DFT results

[PET-OMat-S (machine-learned potential)] NiIrCrTa (space group Pmmm): bulk elastic modulus = 219 GPa
[SevenNet-l3i5 (machine-learned potential)] MnLiCs2Cl6 (space group Fm-3m): bulk elastic modulus = 24 GPa
[MACE-MPA-0 (machine-learned potential)] AgNi3Ir4 (space group P-4m2): bulk elastic modulus = 243 GPa
[r2SCAN] zinc-blende ZnPo: bulk elastic modulus = 42 GPa
[PET-OMat-S (machine-learned potential)] Cd3SbI3 (space group Pm): bulk elastic modulus = 11 GPa
[PET-OMAD-S (machine-learned potential)] MoSrBa2O6 (space group Fm-3m): bulk elastic modulus = 111 GPa
[MACE-MPA-0 (machine-learned potential)] Re3Si (space group Fm-3m): bulk elastic modulus = 393 GPa
[PET-OMat-S (machine-learned potential)] In2Cu2NiRhZr2 (space group P-4m2): bulk elastic modulus = 131 GPa
[GFN1-xTB (tight binding)] Al4BP5 (space group I-4m2), on the lattice of Ga4BP5: bulk elastic modulus = 68 GPa
[PET-OMat-S (machine-learned potential)] MnNi2Al4 (space group R-3m): bulk elastic modulus = 123 GPa
[PET-OMat-S (machine-learned potential)] Al5P4Sb (space group R3m): bulk elastic modulus = 72 GPa
[rVV10] CBrN (space group R3m): bulk elastic modulus = 14 GPa
[PBEsol] half-Heusler BiNiEr: bulk elastic modulus = 81 GPa
[PBEsol] divanadium carbide (space group P-3m1): bulk elastic modulus = 238 GPa
[HSE06] WAu4 (space group I4/m): bulk elastic modulus = 189 GPa
[PBEsol] Co2TiHfGe4 (space group P4mm): bulk elastic modulus = 143 GPa
[PET-OMAD-S (machine-learned potential)] Cd2Na2AsP (space group P-4m2): bulk elastic modulus = 45 GPa
[r2SCAN] SrN6 (space group P21/m): bulk elastic modulus = 46 GPa; vs lab value: SrN6 (Fddd): bulk modulus = 49.1 GPa
[SevenNet-l3i5 (machine-learned potential)] V5W3 (space group P4/mmm): bulk elastic modulus = 236 GPa
[PBEsol] ZnHg3Se4 (space group Amm2): bulk elastic modulus = 54 GPa
[PET-OMat-S (machine-learned potential)] Al2PtPdLa4 (space group Pmm2): bulk elastic modulus = 55 GPa
[MACE-MPA-0 (machine-learned potential)] CoOsBa2O6 (space group Fm-3m) (remark: not the ground state): bulk elastic modulus = 105 GPa
[EAM (force field)] Ni2PtTa (space group P4/mmm): bulk elastic modulus = 196 GPa
[PET-OMat-S (machine-learned potential)] CrInO2 (space group C2/m): bulk elastic modulus = 130 GPa